DFT results

DFT-PBEsol gives rhombohedral ordered Sc0.5Al0.5N(11-20) (space group #166) (9.1 Å thick film) a calculated energy gap of 0.83 eV.
optB88-vdW predicts that hexagonal HfReSi(10-10) (space group #189) (12.0 Å thick film) has an electron work function of 4.53 eV.
rSCAN gives monoclinic SrSnS2(010) (space group #14) (17.5 Å thick film) (remark: doubtful: it includes the strain energy of another functional's geometry) a γ_surf of 0.28 J m⁻².
DFT-PBE gives tetragonal ordered PdGe0.5Si0.5(110) (space group #123) (6.5 Å thick film) an electron work function of 4.62 eV.
In experiments on MnTe2 (Pa-3), the volume is 27.89 Å³/atom (diffraction). PET-OMat-S (machine-learned potential) predicts that cubic MnTe2 (space group #227) has a volume per atom of 27.2 Å³/atom.
MACE-MPA-0 (machine-learned potential) predicts that Na2TaNbO6 (space group R-3) has a formation energy of -2.69 eV per atom.
PET-OMAD-S (machine-learned potential) predicts that a free-standing 2D crystal of ordered MoSe0.25S0.75Te (remark: doubtful: the cell and its end members may not have kept one structure) has an enthalpy of mixing from the two-dimensional end members MoSTe and MoSeTe of the same structure type of -1.599 meV atom⁻¹.
DFT (r2SCAN) gives neutral P_{i} in tetragonal ordered Ga0.5Al0.5P (space group #115) (32-atom host supercell) (remark: doubtful) a net spin magnetization integrated over the cell of 0.978 Bohr magnetons.